crystal, space group, case, functional, remark, result, observed
LuSi2TaO8, "I-4, No. 82", +1.2% biaxial strain in the (001) plane, PBE, -, (001) out-of-plane strain -1.069 %, -
InSb-IV, Cmcm, -, PET-MAD-S 1.6 (machine-learned potential), -, ΔEf -0.05 eV atom⁻¹, InSb (F-43m): formation enthalpy = -30.5 kJ/mol (298.15 K)
InAl5N6, "Cm, No. 8", -, vdW-DF-cx, -, calculated band gap 2.81 eV, -
CoTiO2Br2, -, "two-dimensional (2D) nanosheet, +2% uniaxial strain in its plane, at right angles to a shortest lattice vector, other dimensions held", LDA, doubtful, electron work function 5.56 eV, -
GeSSe, -, two-dimensional (2D) nanosheet, GLLB-SC, -, calculated band gap 0.48 eV, -
MnFe6Pt2Co, "P4mm, No. 99", -, PET-OMat-S (machine-learned potential), without LO-TO splitting, highest-frequency Γ mode without LO–TO splitting 286 cm⁻¹, -
InAlO3, "R32, No. 155", -, r2SCAN, -, single-crystal elastic constant C33 318.0 GPa; single-crystal elastic constant C44 88.49 GPa; Poisson's ratio (Voigt–Reuss–Hill average) 0.303; polycrystalline longitudinal sound velocity 7.554 km/s; vt (polycrystal) 4.018 km/s; elastic Debye temperature θD 609.6 K, -
LiHgC12, P6/mmm, -, GFN1-xTB (tight binding), doubtful: it relaxed to a cell whose proportions differ from the given one's by over 8%, "near-Fermi-level density of states (DOS, window half-width ≈ 0.4 eV) 0.104 states/eV per atom", -
ordered MgZr0.5Ti0.5S3, "R3, No. 146", -, PBE, -, ΔEf -1.38 eV atom⁻¹, -
L10 NiFe, "P4/mmm, No. 123", -3% biaxial strain in the (001) plane, EAM (force field), without LO-TO splitting, highest-frequency Γ mode without LO–TO splitting 490 cm⁻¹, -
TiSnO4, I-4m2, -, PBE0, -, calculated minimum direct energy gap 4.946 eV, -
ordered Sn0.25Si1.75GeC, "P3m1, No. 156", -0.8% biaxial strain in the (0001) plane, PBEsol, -, (0001) out-of-plane strain 0.493 %, -
InGa3Al2N6, P-4m2, +3% biaxial strain in the (001) plane, HSE06@PBE, -, calculated band gap 2.43 eV, -
Mg2PBr, "P-6m2, No. 187", +3% shear strain between [1-100] and [11-20], PBE, doubtful, reciprocal of the direction-averaged inverse hole effective mass 0.716 m_e, -
TiMoRu2, "P4/mmm, No. 123", -, r2SCAN, -, calculated band gap 0.00 eV, -
TiNiP2S6, "C2, No. 5", -, vdW-DF-cx, doubtful: the gap is so narrow that the bands may be inverted, reciprocal of the direction-averaged inverse hole effective mass 0.770 m_e, -
ordered Sn0.5Ge0.5, "P63mc, No. 186", at 4.5 GPa, GFN1-xTB (tight binding), -, volume per atom 26.6 Å³ per atom, -
β-strontium bromide, "Fm-3m, No. 225", -, PBE, -, G_VRH 9.87 GPa; isotropic Young's modulus in the Voigt–Reuss–Hill (VRH) scheme 26.49 GPa; single-crystal elastic constant C11 57.25 GPa; single-crystal elastic constant C12 13.10 GPa; single-crystal elastic constant C44 5.37 GPa, -
Li3N, P6/mmm, +1% biaxial strain in the (0001) plane, PBEsol, doubtful, lowest zone-center optical phonon frequency (negative if imaginary) -78.94 cm⁻¹; mean high-frequency relative permittivity 5.980; zero-frequency electronic refractive index (directional average) 2.446, unstrained Li3N (P6/mmm): refractive index = 2.12 (at 589 nm)
ordered W0.5Mo0.5S1.75Se0.25, "P3m1, No. 156", -, LDA, -, reciprocal of the direction-averaged inverse hole effective mass 0.858 m_e, -
coesite (silica), -, -4.5% biaxial strain in the (001) plane, non-SCC DFTB (tight binding), without LO-TO splitting, highest-frequency Γ mode without LO–TO splitting 1342 cm⁻¹, unstrained SiO2 (P42/mnm): highest zone-centre phonon = 966.2 cm⁻¹ (Raman)
AgBSi, "P63/mmc, No. 194", -, PBEsol, -, ΔEf 0.39 eV atom⁻¹, -
ScTaO4, Cmmm, -1.2% biaxial strain in the (001) plane, MACE-MPA-0 (machine-learned potential), -, volume per atom 12.0 Å³ per atom, -
Ti2PtNiSi4, "Pm, No. 6", -, WC, -, "near-Fermi-level density of states (DOS, window half-width ≈ 0.2 eV) 0.374 states/eV per atom", -
MoRe, "R-3m, No. 166", at 16 GPa, optB88-vdW, -, "near-Fermi-level density of states (DOS, window half-width ≈ 0.2 eV) 0.857 states/eV per atom; average Fermi velocity 6.830 10⁵ m/s", -
ordered Sn0.25Ge0.375Si0.375, "P3m1, No. 156", at 4 GPa, GFN1-xTB (tight binding), without LO-TO splitting, highest-frequency Γ mode without LO–TO splitting 469 cm⁻¹, -
WMoS6, P4/mmm, at 4 GPa, PET-OMat-S (machine-learned potential), -, volume per atom 24.6 Å³ per atom, -
CdZn5S5Se, "P3m1, No. 156", -, WC, -, calculated band gap 1.05 eV, -
ordered Mg0.5Zn0.5O, "R-3m, No. 166", +2.4% biaxial strain in the (0001) plane, PBEsol, without LO-TO splitting, highest-frequency Γ mode without LO–TO splitting 513 cm⁻¹, -
MoSe2 (molybdenum diselenide), -, two-dimensional (2D) nanosheet, SCAN, -, E_vac − E_CBM 4.01 eV, -
ordered W0.5Mo0.5N, "P3m1, No. 156", -3% biaxial strain in the (10-10) plane, PET-OMAD-S (machine-learned potential), -, E(ε) − E(0) 20.16 meV/atom; mean in-plane stress σ∥ (positive = tensile) -7.748 GPa, -
Mo2S3 (molybdenum sesquisulfide), "P21/m, No. 11", -2.4% biaxial strain in the (100) plane, GFN1-xTB (tight binding), doubtful: it relaxed to a cell whose proportions differ from the given one's by over 8%, "near-Fermi-level density of states (DOS, window half-width ≈ 0.2 eV) 0.319 states/eV per atom; E(ε) − E(0) 8.688 meV/atom; mean in-plane stress σ∥ (positive = tensile) -3.003 GPa", -